Computed values

When Cd0.5Zn0.5S0.5Se0.5 (wurtzite, P63mc) is measured, the band gap is 2.43 eV (film, 300 K, optical transmission). HSE gives CdZnSSe [P3m1] a theoretical smallest direct gap of 2.187 eV.